{"compound": "AuCu5Sn6", "space_group": "R-3, #148", "system": "(11-20) facet, d_slab = 3.6 Å", "method": "HSE06", "remark": "doubtful: it includes the strain energy of another functional's geometry", "surface formation energy [J/m2]": 0.62}
{"compound": "kagome-staircase Ni3V2O8", "method": "AM05+U", "highest spin moment of any atom [μB]": 1.768, "observed": "ordered moment = 2.28 μB (single crystal, for Ni, 0.1 K, single-crystal neutron diffraction)"}
{"compound": "Sr3Mg2As4", "space_group": "C2/m, #12", "method": "vdW-DF3-opt2", "remark": "doubtful: it includes the strain energy of another functional's geometry", "formation energy [eV/atom]": -1.03}
{"compound": "Cu2ZnSnS4", "space_group": "I-4", "system": "Si substituting for S, 1 in 16", "method": "r2SCAN+rVV10", "remark": "doubtful: it includes the strain energy of another functional's geometry", "substitutional energy [eV]": 2.87}
{"compound": "VWMo2Si8", "space_group": "Cmm2", "system": "(010) surface, 7.8 Å film", "method": "HISS+SOC", "WF [eV]": 4.57}
{"compound": "tetragonal CaWO4", "system": "Ru_{Ca} defect, 1-in-8 replacement", "method": "optPBE-vdW", "remark": "doubtful", "calculated maximum bandgap in the neighbourhood of the Fermi energy [eV]": 0.628}
{"compound": "TaIrCuNi3", "space_group": "R3m, #160", "method": "LAK", "remark": "doubtful: it includes the strain energy of another functional's geometry", "enthalpy of mixing ΔH_mix from the F-43m end members TaIrCu4 and TaIrNi4 [meV/atom]": 15.11}
{"compound": "AgAl3", "space_group": "Pmmn, #59", "system": "(0 0 1) facet, d_slab = 11.1 Å", "method": "PET-OMAD-S (machine-learned potential)", "surface formation energy [J/m2]": 1.06}
{"compound": "Hf5Zr2C3N4", "space_group": "Cm", "system": "Se substituting for N (site 3 of 4), 1 in 12", "method": "PBEsol", "near-Fermi-level density of states (DOS, window half-width ≈ 0.4 eV) [states/eV per atom]": 0.254}
{"compound": "Sr2Pd4GeAs3", "space_group": "C222, #21", "system": "Ba_{Sr} defect, 1-in-6 replacement", "method": "PET-OMat-S (machine-learned potential)", "substitutional energy [eV]": 0.14}
{"compound": "Pt2Cu", "system": "(0001) film, about 13 Å thick, with Ni for the outermost Pt", "method": "PBEsol", "remark": "doubtful", "near-Fermi-level density of states (DOS, window half-width ≈ 0.2 eV) [states/eV per atom]": 1.554}
{"compound": "Sn2Ge3STe4", "space_group": "Cm", "system": "Li substituting for Ge (6-fold site), 1 in 9", "method": "HSE06", "calculated maximum bandgap in the neighbourhood of the Fermi energy [eV]": 0.733, "calculated E_LUMO − E_HOMO [eV]": 0.000}
{"compound": "TaMoN", "space_group": "P4/nmm", "system": "Na substituting for Mo, 1 in 8", "method": "GAM", "substitutional energy [eV]": 4.78}
{"compound": "Zr4CN3", "space_group": "P-1, #2", "system": "V_{Zr}^{×} defect (site 5 of 5), 32-atom supercell", "method": "LDA", "near-Fermi-level density of states (DOS, window half-width ≈ 0.4 eV) [states/eV per atom]": 0.243}
{"compound": "CsCaI3", "space_group": "R-3c, #167", "system": "I_{i}^{×} defect, 30-atom supercell", "method": "r2SCAN", "remark": "doubtful: the cell, or its vacuum, may be too small for this result", "highest spin moment of any atom [μB]": 0.394}
{"compound": "VPd", "space_group": "P4/mmm, #123", "system": "(1 1 0) facet, d_slab = 7.5 Å", "method": "PBEsol+SOC", "surface formation energy [J/m2]": 2.54}
{"compound": "BaCaSn", "space_group": "Pnma, #62", "system": "(0 1 0) facet, d_slab = 10.5 Å", "method": "MS1", "remark": "doubtful: it includes the strain energy of another functional's geometry", "surface formation energy [J/m2]": 0.62}
{"compound": "Pd8AuSn6", "space_group": "R-3", "system": "(10-11) surface, 12.4 Å film", "method": "HSE12s", "remark": "doubtful: it includes the strain energy of another functional's geometry", "surface formation energy [J/m2]": 1.09}
{"compound": "K2PbSSe", "space_group": "P2_1/m, #11", "system": "(0 1 0) facet, d_slab = 8.6 Å", "method": "PBEsol", "ionization potential [eV]": 3.59}
{"compound": "Li2O", "space_group": "Pnma, #62", "system": "Pd_{Li} defect (3-fold site), 6.25% Pd doping", "method": "DD-r2SCANH", "calculated E_LUMO − E_HOMO [eV]": 5.061, "total spin moment ms of the cell [μB]": 1, "highest spin moment of any atom [μB]": 0.768}
{"compound": "TiVN2", "space_group": "P4/mmm, #123", "method": "PBEsol", "polycrystalline transverse sound velocity [km/s]": 5.586, "θD^el [K]": 892.3}
{"compound": "Ca2MgO3", "space_group": "Immm", "method": "MACE-MPA-0 (machine-learned potential)", "formation energy [eV/atom]": -2.92}
{"compound": "Ti2Pt2S5O3", "space_group": "Cm, #8", "method": "PBEsol", "remark": "doubtful: the cell and its end members may not have kept one structure", "enthalpy of mixing ΔH_mix from the I41md end members TiPtO4 and TiPtS4 [meV/atom]": -33.86}
{"compound": "Sr3CaAl8", "space_group": "Cm", "system": "Zr substituting for Sr (next to 12 Al, 1 Ca and 3 Sr), 1 in 9", "method": "r2SCAN", "near-Fermi-level density of states (DOS, window half-width ≈ 0.4 eV) [states/eV per atom]": 0.464}